Compound; Space group; System; Functional; Atomic volume [Å^3/atom]; lab value
Li6Si; R-3m; -; LDA; 15; -
hexagonal MgNi2Al; P63/mmc, No. 194; -; EAM (force field); 16; -
MgGa2Se2S2; C2; -; LDA; 22; -
monoclinic ordered SnSe0.75S0.25; C2, No. 5; -; HSE06; 28; -
L12 Ag3In; -; -; vdW-DF-cx; 18; volume = 17.79 Å³/atom (diffraction)
tetragonal ZnIn2PbAs4; I-42m, No. 121; -; HSE06; 28; -
SrNi2SiGe; I4mm; -; MACE-MPA-0 (machine-learned potential); 17; -
tetragonal K2NaZnF6; I4/m, No. 87; -; HSE06; 15; -
Ag2CO3; P21/m; -1% uniaxial strain along [001]; HSE06; 14; unstrained Ag2CO3 (P21/m): volume = 12.57 Å³/atom (diffraction)
rhombohedral Nb2TiTa2C5; R3m, No. 160; at 8 GPa; r2SCAN; 11; -
Mo2Al3; I4/mmm; at 4.5 GPa; HSE06; 15; -
rhombohedral Ta3WS6; R3, No. 146; +1.6% [11-20] uniaxial strain; r2SCAN; 18; -
rhombohedral LaYP2; R-3m, No. 166; -; r2SCAN; 25; -
tetragonal YZrGe; P4/nmm, No. 129; -; r2SCAN; 23; -
TiW2Mn; P4/nmm; +2.4% biaxial strain in the (001) plane; r2SCAN; 15; -
2H-LiTaS2; -; -; PBEsol; 15; -
monoclinic In2GeS; Cm, No. 8; -; PBEsol; 28; -
monoclinic IrPt2PdSi4; Pm, No. 6; biaxial ε_∥ = +2%, (010) plane; LDA; 15; -
SrCrF4; I4/mcm; spins alternating (101) planes; HSE06; 15; SrCrF4 (I4/mcm): volume = 14.64 Å³/atom (diffraction)
rhombohedral KInCl3; R-3, No. 148; -; N12; 32; -
monoclinic OsGaO4; P21/c, No. 14; biaxial ε_∥ = +0.5%, (100) plane; PET-MAD-S 1.6 (machine-learned potential); 10; -
hexagonal Zr3C; P6322, No. 182; -; PBEsol; 18; -
tetragonal TiPt8; I4/mmm, No. 139; -2% [110] uniaxial strain; PET-MAD-S 1.6 (machine-learned potential); 15; unstrained TiPt8 (I4/mmm): volume = 14.96 Å³/atom (diffraction)
orthorhombic GeH2ClI; Pna21, No. 33; at 6 GPa; r2SCAN+D3(BJ); 18; -